According to r²SCAN+rVV10, SrPd2Zn3 (P6/mmm) has a formation energy of -0.55 eV/atom.

At the DFT (r2SCAN) level, a (001)-oriented surface of AgIn2SbTe2 (I-4m2, No. 119) shows a γ_surf of 0.19 J/m^2.

At the the Boltzmann equation for a metal (r²SCAN, scaled by Ziman's formula, with PBEsol's spin-orbit correction) level, BaZr4Te8 (R-3m, No. 166) shows a r2SCAN Ziman electron-phonon resistivity at 77 K, SOC-corrected where applicable of 26.23 uOhm cm.

At the a photodiode's simulation (drift-diffusion, with HSE06's gap and AMSET on r²SCAN's bands) level, Sr2PbO4 (Pbam) shows a photodiode cut-off frequency of 8.01 GHz, a bandwidth-efficiency product of 8.01 GHz, a J_sat of 829.3 A/cm² and a QE (λ = 266 nm) of 100 %.

At the DFT (r2SCAN) level, Sb3O4F (P2/c, No. 13) shows a formation energy of -1.58 eV/atom.

At the r²SCAN+DMFT at 600 K, paramagnetic level, iron chromium sulfide (C2/m, No. 12) (double counting: following, kelvin: 600) shows a max. long-lived local moment m_z (DMFT, PM phase) of 3.65 μ_B and a maximum instantaneous local moment along a single axis (DMFT) of 3.71 μ_B.

At the Meep, on r²SCAN level, MgZrNi4 (F-43m, No. 216) shows a photomask dense-line image contrast of 93.9 % and a mask's best-focus shift between two pitches of 16.5 nm.

According to DFT (r2SCAN), ScRh2Sn2 (P4/nmm, No. 129) has a formation energy of -0.53 eV/atom.

At the r²SCAN with the coupling to phonons level, NiPdGe2 (P21/m, No. 11) shows a Sommerfeld coefficient γ (r2SCAN, SOC-corrected where applicable) of 4.80 mJ/(mol K²).

According to DFT (r2SCAN), a (001)-oriented surface of CuIn3P2S2 (P-4m2, No. 115) has an ionization potential (IP) of 6.29 eV.

According to DFT (r2SCAN), Ti8O13 (C2/m, No. 12) (no spin) has a calculated density of 4.34 g/cm3, an energy of cohesion of 6.75 eV/atom and a density of states at the Fermi level of 0.425 per eV per atom.

At the isotropic Eliashberg theory in r²SCAN level, MoZn3 (Pm-3m) shows a T_c (iso. Eliashberg, r2SCAN, incl. any SOC correction) of 0.0 K.

At the DFT (r2SCAN) level, BaZr4S8 (R-3m) shows a bulk modulus B_0 of 41 GPa.

According to DFT (r2SCAN), Fe3Pt4Ga (Pmmm, No. 47) has a formation energy of -0.40 eV/atom.

According to r²SCAN+rVV10, AgCuSnTe3 (P21/m, No. 11) has an energy width of the hyperbolic regime of 0.00 eV, a C*_ab of 10, a L* colour parameter of 72, an a* of 5, a colour coordinate b* of -8 and a lowest principal plasma energy of 2.95 eV.

At the r²SCAN's bands fitted to HSE06's (with spin-orbit coupling) level, Mg2HgZn2Se5 (Cmc21, No. 36) (temperature: 600, bands: hse06, carriers: holes, doping: 19) shows an E_g of the adopted band structure in HSE06 with spin-orbit interaction of 2.09 eV.

At the r²SCAN+U level, a (2-1-12)-oriented surface of BaNi2F6 (P-31m, No. 162) (remark: perhaps lowered by a distortion) shows a γ_surf of 0.52 J/m^2.

At the DFT (r2SCAN) level, CaPdIn4 (Cmcm, No. 63) shows a total magnetic moment per atom of 0.00 μB per atom.

At the DFT (r2SCAN) level, spinel zinc gallate shows a κ_ph,a (300 K, r2SCAN BTE) of 23.80 W/m-K, a b-axis lattice thermal conductivity at 300 K from the Boltzmann transport equation with r2SCAN of 23.80 W/m-K, a r2SCAN BTE lattice thermal conductivity along c at 300 K of 23.80 W/m-K, a phonon mean free path at 50% cumulative lattice thermal conductivity at 300 K (BTE, r2SCAN) of 182.9 nm, a r2SCAN-BTE orientationally averaged lattice thermal conductivity at 300 K in the isotopically pure limit of 24.18 W/m-K and a four-phonon contribution to the total scattering rate of heat-carrying phonons at 300 K (BTE, r2SCAN) of 4.0 %. Experimentally, it has a thermal conductivity of 22.1 W/(m K) (spinel, single crystal, 298 K) and a thermal conductivity of 22.1 W/(m K) (single crystal, 295 K, laser flash diffusivity).

At the DFT (r2SCAN) level, Cu2BeSnTe4 (I-42m, No. 121) (temperature: 300) (remark: without scattering by electrons) shows a largest eigenvalue of κ_lat (r2SCAN, phonon BTE, T = 300 K) of 11.98 W/m-K, a r2SCAN-BTE orientationally averaged lattice thermal conductivity at 300 K in the isotopically pure limit of 11.67 W/m-K, a κ_ph,a (300 K, r2SCAN BTE) of 11.98 W/m-K, a b-axis lattice thermal conductivity at 300 K from the Boltzmann transport equation with r2SCAN of 11.98 W/m-K and a r2SCAN BTE lattice thermal conductivity along c at 300 K of 10.17 W/m-K.

According to DFT (PBEsol), Mn2Au5 (C2/m) has a largest phonon-limited transport spin polarisation along any direction of 0.00 %, a magnitude of the mean phonon-limited current spin polarization of 0.00 % and a phonon-limited resistivity along the most conductive direction at 300 K of 9.26 uOhm cm.

According to DFT (r2SCAN), Sc2HfSe4 (Cmmm, No. 65) (species: Se) has a reaction energy ΔE_rxn for decomposition releasing Se(s) of 2.05 eV per Se atom and a first-stage gravimetric selenium release capacity of 4.7 %.

According to DFT (r2SCAN), Er5Ni3Al3Ge4 (Pmmn, No. 59) has a calculated density of 8.53 g/cm3, an E_hull (compound itself excluded from the hull) of 13 meV atom⁻¹ and a density of states at the Fermi level of 0.21 per eV per atom.

According to r²SCAN, with independent particles, Y2HfN3 (Immm) has an imaginary part of the film's refractive index at 365 nm of 0.70 and a real part of the film's complex refractive index at 365 nm of 2.61.

According to hybrid DFT (HSE06), wurtsalt ZnZrN2 (P3m1) (temperature: 300) has a lattice thermal conductivity (LTC) along the highest-LTC direction, HSE06-BTE, 300 K of 9.42 W/m-K, a Tr(κ_L)/3 of the isotope-pure crystal at 300 K from the phonon Boltzmann equation with HSE06 of 9.47 W/m-K, a HSE06-BTE ratio of four-phonon to total scattering for heat-conducting modes at T = 300 K of 8.7 %, a phonon mean-free-path at a normalised accumulated thermal conductivity of 0.5 at 300 K (Peierls–Boltzmann equation, HSE06) of 23.0 nm, an aa component of the lattice thermal conductivity tensor at 300 K (phonon Boltzmann equation, DFT-HSE06) of 9.42 W/m-K and a BTE-calculated LTC along the b axis at 300 K using HSE06 of 9.42 W/m-K.

According to DFT (r2SCAN), Hf4ZrN5 (R-3m, No. 166) has a calculated density of 12.44 g/cm3, an E_hull (compound itself excluded from the hull) of 42 meV atom⁻¹, an energy of cohesion of 7.40 eV/atom and a density of states at the Fermi level of 0.31 per eV per atom.

At the DFT (r2SCAN) level, a (110)-oriented surface of Bi2IrO6 (P42/mnm, No. 136) shows a γ_surf of 0.44 J/m^2.

According to Boltzmann equation in r²SCAN+rVV10, ErGeH (Cmcm, No. 63) (remark: without scattering by electrons; metallic, and in good metals electrons carry most of the heat; the lattice part leaves out scattering by electrons, so may be too high) has a max/min LTC anisotropy at 300 K (DFT-r2SCAN + BTE) of 2.35, a smallest eigenvalue of the κ_L tensor at 300 K (r2SCAN-BTE) of 4.84 W/m-K and a r²SCAN+rVV10 κ_l,avg at T = 300 K of 8.46 W/m-K.

According to DFT (r2SCAN), L21 Co2MnSb has a bulk modulus B_0 of 182 GPa.

According to DFT (r2SCAN), InAlN2 (P3m1, No. 156) has a calculated density of 5.46 g/cm3, an E_hull (compound itself excluded from the hull) of 128 meV atom⁻¹ and an energy of cohesion of 4.63 eV/atom.

According to DFT (r2SCAN), the (10-11) surface of trigonal BaSi2 (P-3m1) has a γ_surf of 0.50 J/m^2.

At the DFT (r2SCAN) level, a (112)-oriented surface of Sc2ZnSi2 (C2/m, No. 12) shows a work function of 4.22 eV.